Computed values

At the DFT (r2SCAN) level, Y2PdPtAu2Ag2 [C222] shows an electronic density of states near the Fermi level (within about 0.4 eV) of 0.419 states/eV per atom, a shear modulus (VRH average) of 34.48 GPa, an E$_{Hill}$ of 94.19 GPa, a max. Γ phonon freq. (computed cell) of 197.3 1/cm, a mixing energy relative to YPdAuAg and YPtAuAg in the I-4m2 structure of 0.800 meV per atom and a polycrystalline Poisson's ratio ν (Hill average) of 0.366.
At the MS-PBEl level, chalcopyrite ZnGeSb$_{2}$ shows a V/N of 28.8 Å³/atom.
According to SCAN+rVV10, Cs2AcLaS3O [Pm] has a V/N of 31.2 Å³/atom.
At the BLYP level, RhAgCs$_{2}$F$_{6}$ [No. 225] (remark: doubtful) shows a directionally averaged hole effective mass (harmonic mean) of 7.643 m0.
At the PET-OMat-S+D3(BJ) (machine-learned potential) level, AgHS [No. 39] (+0.75% (100) biaxial strain) shows a V/N of 17.9 Å³/atom.
According to PET-OMat-S (machine-learned potential), hexagonal Pd$_{2}$Ge (-2% (0001) biaxial strain) has a V/N of 15.4 Å³/atom.
At the DFT (PBEsol) level, TiMgF$_{6}$ [No. 148] (remark: without LO-TO splitting) shows a highest phonon wavenumber at q = 0 (without LO–TO splitting) of 664 1/cm.
According to r2SCAN+D4, rock-salt ZnO [No. 225] (remark: without LO-TO splitting) has a highest phonon wavenumber at q = 0 (without LO–TO splitting) of 247 1/cm. As measured, ZnO (P63mc) has a highest zone-centre phonon of 552 cm⁻¹ (the silent B1 mode, at 10 K, by inelastic neutron scattering, on a single crystal).
According to DFT (r2SCAN), Heusler GaCo$_{2}$Fe (+0.75% [111] uniaxial strain) has a total magnetic moment per atom of 1.29 μB/atom. Experimentally, unstrained GaCo2Fe (Fm-3m) has a saturation moment per atom of 1.26 μB.
According to DFT (PBEsol), Pd$_{4}$Se [No. 114] has a V/N of 15.3 Å³/atom.
According to DFT (r2SCAN), NbO [No. 166] has a density of 8.325 g/cc, a mean nearest-neighbour distance of 2.269 Å, a cell parameter a of 2.815 Å, a c of 9.495 Å and a Nb-site bond length averaged over the 6 nearest neighbours of 2.269 Å. Experimentally, NbO (Pm-3m) has a density of 7.26 g/cm³ (293 K).
According to DFT (LDA), BeGeN$_{2}$ [No. 122] (+0.8% (001) biaxial strain) has a V/N of 9.1 Å³/atom.
According to DFT (PBEsol), CdAuCsSe$_{2}$ [No. 67] has a low-frequency dielectric constant of 11.4.
At the PET-MAD-S 1.6+D3(BJ) (machine-learned potential) level, Cd5Hg3S8 [P3m1] (-1% biaxial strain in the (0001) plane) shows a strain-induced change in total energy of 1.398 meV per atom and a mean in-plane stress σ$_{∥}$ (positive = tensile) of -0.883 GPa.
At the DFT (PBEsol) level, HfCu2 [P6/mmm] (+0.75% biaxial strain in the (0001) plane) (remark: doubtful) shows a strain-induced change in total energy of 1.423 meV per atom.
At the optB88-vdW level, CuPdLa$_{2}$ [No. 123] shows a bulk modulus B of 63 GPa.